1. ordered In0.2Ga0.8P0.4As0.6 [Imm2], -3% uniaxial strain along [010]: GLLB-SC m_e* 0.07 mₑ
2. CdSr2AsSb [Cmc2_1]: PBEsol heat of formation -0.91 eV per atom
3. ScSeCl [Pmmn]: MACE-MPA-0+D3(BJ) (machine-learned potential) (remark: without LO-TO splitting) highest optical phonon frequency at Γ 309 1/cm
4. TiCaP2O8 [C2/m]: HSE06 calculated lowest direct bandgap 4.084 eV, median optical excitation energy 11.60 eV
5. ZnCoFe [P6_3/mmc]: TM N(E) within ~0.2 eV of E_F 0.880 states/eV per atom, degree of spin polarisation around E_F -57.94 %, maximum local spin moment 2.598 μB
6. Au3Lu2Y [P4/mmm]: r2SCAN (remark: doubtful: two programs disagree under PBEsol) spectral reflectance at 589 nm 55.21 %, optical constant n at 589 nm 1.238, optical constant n at 193 nm 1.892
7. Ba3V2O8 [R-3m], +2% biaxial strain in the (0001) plane: HSE06 calculated lowest direct bandgap 5.566 eV, strain energy E_s 4.248 meV per atom, mean in-plane normal stress in the tension-positive convention 2.271 GPa [lab value: unstrained Ba3V2O8 (R-3m): band gap 3.57 eV (powder, UV-vis diffuse reflectance)]
8. MgBi2O4 [C2/m], at 6 GPa: LAK m_e* 0.70 mₑ
9. C7H4Br2O [P2_1]: rVV10 bulk modulus K 15 GPa
10. hexagonal ZnTe [P6_3mc], -1% uniaxial strain along [11-20]: rMGGAC directionally averaged hole effective mass (harmonic mean) 0.399 mₑ [lab value: unstrained ZnTe (zincblende, F-43m): hole mass 0.6 m_e]
11. CdAgF3 [Pm-3m]: PBEsol bulk modulus K 72 GPa
12. ScOI [C2/m], -1% biaxial strain in the (100) plane: r²SCAN+rVV10 calculated lowest direct bandgap 2.486 eV
13. Sb2Se2Te [R-3m], -2% uniaxial strain along [0001]: B3LYP+SOC calculated bandgap energy 0.85 eV
14. CrCs4GeBr12 [R-3m], -3% uniaxial strain along [0001]: PBEsol calculated bandgap energy 0.00 eV
15. NiPt4Co2Fe [P2/m], +1% biaxial strain in the (100) plane: PBEsol unit-cell parameter a 4.491 Å, b-axis length 2.698 Å, unit-cell edge length c 8.890 Å, crystallographic density D_x 15.98 g/cm^3, mean nearest-neighbour distance 2.618 Å, minimum first-shell coordination distance d_min of Ni 2.620 Å
16. AuCu3-type YSn3 [Pm-3m]: r2SCAN (remark: doubtful) N(E) within ~0.2 eV of E_F 0.467 states/eV per atom, average electron speed at the Fermi level 7.611 10⁵ m/s
17. CaCu6Ge2 [P4/mmm]: LAK N(E) within ~0.2 eV of E_F 0.267 states/eV per atom
18. ordered Ta4CoAl0.5Ga0.5 [P422]: HSE06 N(E) within ~0.4 eV of E_F 0.565 states/eV per atom
19. C7H5Bi [Pc]: rVV10 calculated lowest direct bandgap 1.154 eV
20. Be3Hg3SeTe5 [P3m1], -1% uniaxial strain along [0001]: HSE06 calculated lowest direct bandgap 0.491 eV
21. Pd8PtCo2 [C2/m]: EAM (force field) softest optical mode frequency at q = 0 (negative if unstable) 91.13 1/cm
22. Al3CuCo3 [R3m], +1.5% uniaxial strain along [0001]: PBEsol (remark: doubtful) mean transverse strain ε_trans -0.335 %
23. Ni8Sn3 [C2/m]: SevenNet-0 (machine-learned potential) modulus of rigidity (Hill average) 33.40 GPa, Hill Young's modulus E_H 93.59 GPa, polycrystalline Poisson's ratio ν (Hill average) 0.401, speed of sound (longitudinal, polycrystalline) 4.631 km/s, transverse acoustic velocity v_T in polycrystalline form 1.882 km/s, elastic Debye temperature θ_D 268.3 K
24. α-Y2Si2O7: r2SCAN unit-cell parameter a 6.608 Å, b-axis length 6.637 Å, unit-cell edge length c 12.03 Å, crystallographic density D_x 4.371 g/cm^3, mean nearest-neighbour distance 1.732 Å, minimum first-shell coordination distance d_min of Y 2.188 Å [lab value: a = 6.586, b = 6.629, c = 12.027 Å (X-ray powder diffraction, on the paper's own axes), density 4.18 g/cm³ (α, theoretical (X-ray) density)]